Compound  Space group  System  Method  Result  measured
pyrite-type nickel disulfide  Pa$\bar{3}$, #205  -  r2SCAN meta-GGA  atomic volume 15.4 A^3/atom  volume = 15.24 Å³/atom (135 K, diffraction)
orthorhombic Al1 Cr1 Fe1 O4  Imma, #74  -  DFT (HSE06)  E$_{g}$ (HSE06 starting point for G₀W₀) 2.96 eV  -
orthorhombic Al1 Co1 Ge1  Pnma, #62  -  r2SCAN meta-GGA  bulk modulus B$_{0}$ 136 GPa  -
monoclinic Ba3 Cl8 Pb1  Pm, #6  -  r2SCAN meta-GGA  calculated density 4.31 g cm⁻³; decomposition energy ΔE$_{d}$ (compound minus competing phases) 8 meV per atom; crystal binding energy relative to isolated atoms 4.14 eV per atom  -
monoclinic Ag3 F6 Ni1 (11$\bar{3}$) surface  P2$_{1}$/c, #14  -  r2SCAN meta-GGA  vacuum work function 6.47 eV  -
tetragonal Al4 Co1 Fe2  I4/mmm, #139  -  r2SCAN meta-GGA  heat of formation -0.21 eV per atom  -
chalcopyrite silver aluminium telluride  -  -  a photovoltaic cell's simulation (drift-diffusion, with HSE06's gap and AMSET on r2SCAN's bands)  power conversion efficiency under 520 nm laser illumination 53.2 %; FF under 520 nm laser irradiation 85 %; short-circuit current per unit incident power under 520 nm laser illumination 415 mA/W; open-circuit voltage (V$_{OC}$) at a laser wavelength of 520 nm 1.50 V  -
double perovskite Ba$_{2}$NiMoO$_{6}$  -  -  HSE06 hybrid DFT  maximum on-site magnetic moment 1.74 μ_B; magnetization 0.00 T; min(E$_{non}$-FM) − E$_{FM}$ -12 meV per magnetic atom  ordered moment = 2.04 μB (for Ni, neutron powder diffraction)
cubic Be1 Cu7  Fm$\bar{3}$m, #225  -  r2SCAN meta-GGA  bulk modulus B$_{0}$ 162 GPa  -
Ca5Y3Se8  R-3m  -  r2SCAN meta-GGA  bulk modulus B$_{0}$ 63 GPa  -
rhombohedral In1 K1 O2  R$\bar{3}$m, #166  -  r2SCAN+rVV10  net spin moment 0.00 μ_B/atom  -
rhombohedral Al3 P3 Si2  R3m, #160  -  r2SCAN meta-GGA  shear modulus μ 53 GPa; Young's modulus 132 GPa  -
trigonal calcium nitride  P$\bar{3}$m1, #164  -  the RPA on formation and cohesion (on r2SCAN's orbitals)  random-phase-approximation (RPA) formation energy -0.74 eV per atom; RPA atomization energy per atom 3.58 eV per atom  Ca3N2 (Ia-3): formation enthalpy = -431 kJ/mol (298 K)
orthorhombic Al1 La3 Mg1 O8 Sr1  Amm2, #38  -  HSE06 hybrid DFT  elastic modulus E at the HSE06 level 227 GPa; shear modulus μ 90.3 GPa; B 153 GPa  -
rhombohedral As1 Hg1 Sb1 (0001) surface  R3m, #160  -  r2SCAN+rVV10  surface energy 0.23 J/m^2  -
MgZn2-type TiZn$_{2}$ (10$\bar{1}$1) surface  -  -  r2SCAN meta-GGA  surface energy 1.82 J/m^2  -
monoclinic Se6 Sn5  C2/m, #12  -  r2SCAN+rVV10  heat of formation -0.42 eV per atom  -
orthorhombic Ba1 O3 Zn2  Cmc2$_{1}$, #36  -  r2SCAN meta-GGA  calculated density 5.87 g cm⁻³; decomposition energy ΔE$_{d}$ (compound minus competing phases) 8 meV per atom; crystal binding energy relative to isolated atoms 4.30 eV per atom  -
Li2B2S5  Cmcm  (111) surface  r2SCAN meta-GGA  surface energy 0.12 J/m^2  -
V8MoTc2  C2/m  -  r2SCAN meta-GGA  net spin moment 0.00 μ_B/atom  -
hexagonal Bi3 Pt2 (10$\bar{1}$0) surface  P6$_{3}$/mmc, #194  -  r2SCAN meta-GGA  surface energy 0.51 J/m^2  -
orthorhombic C4 Ni1 Sc3  Immm, #71  -  r2SCAN meta-GGA  heat of formation -0.54 eV per atom  -
monoclinic Ba6 Br2 F1 N3  C2/m, #12  -  r2SCAN meta-GGA  atomic volume 27.7 A^3/atom  -
diaspore (AlO(OH))  Pnma  -  r2SCAN meta-GGA  shear modulus μ 121 GPa; Young's modulus 289 GPa  shear modulus = 117.2 GPa (by Brillouin spectroscopy, on a single crystal)
chalcopyrite-type zinc silicon phosphide  -  -  HSE06 hybrid DFT  calculated band gap E$_{g}$ 1.99 eV  band gap = 2.1 eV (chalcopyrite, earlier experiments on single crystals)
rhombohedral La2 Rh7  R$\bar{3}$m, #166  -  r2SCAN meta-GGA  net spin moment 0.00 μ_B/atom  -
triclinic O9 Y1 Zr4  P1, #1  -  r2SCAN meta-GGA  calculated density 5.77 g cm⁻³; decomposition energy ΔE$_{d}$ (compound minus competing phases) 83 meV per atom; crystal binding energy relative to isolated atoms 7.39 eV per atom  -
K2NHS2O6  C2/c  -  r2SCAN meta-GGA  calculated band gap E$_{g}$ 6.04 eV  -
orthorhombic Li1 Mn2 N3  Cmc2$_{1}$, #36  -  r2SCAN meta-GGA  bulk modulus B$_{0}$ 105 GPa  -
tetragonal Al8 Ca1 Fe4  I4/mmm, #139  -  r2SCAN meta-GGA  maximum on-site magnetic moment 2.12 μ_B; magnetization 0.476 T; Fermi-level spin polarization magnitude 35 %; min(E$_{non}$-FM) − E$_{FM}$ 26 meV per magnetic atom  ordered moment = 0.714 μB (for Fe, 4 K, neutron powder diffraction)
cubic sodium hydride  Fm$\bar{3}$m, #225  -  r2SCAN+rVV10  calculated density 1.46 g cm⁻³; decomposition energy ΔE$_{d}$ (compound minus competing phases) -298 meV per atom; crystal binding energy relative to isolated atoms 2.03 eV per atom  density = 1.4 g/cm³ (rock-salt), cohesive energy = 1.98 eV per atom
tetragonal Al1 F1 O3 Sr2  P4/nmm, #129  -  AFQMC on the volume (with the RPA's size correction)  AFQMC bulk modulus 114 GPa; equilibrium volume V$_{0}$ from auxiliary-field QMC 13.13 A^3/atom; AFQMC volume correction 0.3 %  -